DFT results

Q: What does DFT-LDA give for monoclinic BaO2Ru2S4 (space group No. 5)?
A: The formation energy is -1.06 eV atom⁻¹.

Task: estimate the PET-MAD-S 1.6 (machine-learned potential) result for LiCaAs (space group P4/nmm).
Answer: formation energy -0.86 eV atom⁻¹

Task: estimate the hybrid DFT (HSE06) result for tetragonal Ge7Sn (space group No. 121) (remark: doubtful: the cell and its end members may not have kept one structure).
Answer: mixing energy relative to Sn and Ge in the I41/amd structure 19.18 meV atom⁻¹

Q: What does TASK give for RbKCa2P2 (space group P4mm)?
A: The average electron effective mass is 0.98 m_e.

Q: What does hybrid DFT (HSE06) give for trigonal Hf2N3Na (space group No. 164) (+1% biaxial strain in the (0001) plane, other dimensions held) (remark: without LO-TO splitting)?
A: The maximum zone-center phonon frequency (no LO-TO splitting) is 645 cm^-1.

Q: What does r2SCAN+D3(BJ) give for orthorhombic O4RhScZn (space group No. 74)?
A: The frequency of the lowest Γ-point optical mode (negative values denote imaginary frequencies) is 124.4 cm^-1.

Q: What does HSE06+D3 give for hexagonal BCl3 (space group No. 176) (at 1 GPa) (remark: without LO-TO splitting)?
A: The maximum zone-center phonon frequency (no LO-TO splitting) is 954 cm^-1.

Task: estimate the DFT (r2SCAN) result for tetragonal Al2BiP (space group No. 122) (+3% uniaxial strain along [001]).
Answer: energy relative to the unstrained structure 4.823 meV atom⁻¹ and uniaxial normal stress (compression negative) 2.087 GPa

Q: What does TM give for cubic Ba3InO (space group No. 221) (+1% biaxial strain in the (001) plane)?
A: The volume per atom is 32.9 Å³ per atom.

Task: estimate the PBEsol+SOC result for rhombohedral CsF6Os (space group No. 166) (+2.4% shear strain between [1-100] and [11-20]).
Answer: magnetic moment per atom 0.35 μB per atom

Q: What does PBEsol+DMFT give for tetragonal CoRu3 (space group No. 123)?
A: The highest long-lived on-site d-electron moment in the paramagnetic (PM) phase is 0.411 μ_B, the instantaneous d-shell moment (maximum over sites) is 1.591 μ_B and the ratio of the quasiparticle effective mass to the band mass is 1.411.

Task: estimate the MACE-MPA-0 (machine-learned potential) result for hexagonal CuGdO2 (space group No. 194).
Answer: Hill shear modulus 35.42 GPa, Young's modulus E in the Hill approximation 96.72 GPa, C11 177.5 GPa, C12 67.01 GPa, C13 92.61 GPa and C33 241.6 GPa

Task: estimate the DFT (r2SCAN) result for monoclinic CaOS3Sb2 (space group No. 8).
Answer: calculated Eg (direct) 1.802 eV

Task: estimate the DFT (r2SCAN) result for monoclinic In3Sc2Se6Y (space group No. 12).
Answer: harmonic average of the effective mass of holes over crystal directions 0.217 m_e, highest zone-center phonon frequency of the computed cell 249.3 cm^-1 and energy of mixing ΔE_mix (reference states: ScInSe2 and YInSe2, both in space group R-3m) 5.216 meV atom⁻¹

In the lab, Ag2O4SiZn (Pc) shows a volume of 12.98 Å³/atom (diffraction).
Q: What does SG4 give for monoclinic Ag2O4SiZn (space group No. 7)?
A: The volume per atom is 12.8 Å³ per atom.

Task: estimate the DFT (r2SCAN) result for ZrIrPtAu (space group Pmmm).
Answer: frequency of the lowest Γ-point optical mode (negative values denote imaginary frequencies) 105.0 cm^-1

Task: estimate the DFT (PBEsol) result for Y2CoPtC (space group P4/mmm).
Answer: volume per atom 17.1 Å³ per atom

Task: estimate the DFT (PBEsol) result for tetragonal KLi2NaSe2 (space group No. 99).
Answer: formation energy -1.17 eV atom⁻¹

Task: estimate the DFT (r2SCAN) result for monoclinic AgCaLaSe3 (space group No. 11).
Answer: average electron effective mass 0.49 m_e

Task: estimate the r2SCAN+rVV10 result for Pb5S3Se2 (space group R-3m) (remark: doubtful).
Answer: average electron effective mass 0.15 m_e

Task: estimate the r2SCAN+rVV10 result for W2S3Te (space group P3m1) (+1% uniaxial strain along [11-20]).
Answer: volume per atom 19.9 Å³ per atom

Task: estimate the hybrid DFT (HSE06) result for cubic Mo3Ta5 (space group No. 229).
Answer: electronic density of states near the Fermi level (within about 0.2 eV) 0.901 states/eV per atom

Task: estimate the MACE-MPA-0 (machine-learned potential) result for trigonal Hf2PTi2 (space group No. 164).
Answer: volume per atom 19.2 Å³ per atom

Task: estimate the DFT (r2SCAN) result for rhombohedral Al3Ga4InN8 (space group No. 160).
Answer: harmonic average of the effective mass of holes over crystal directions 0.671 m_e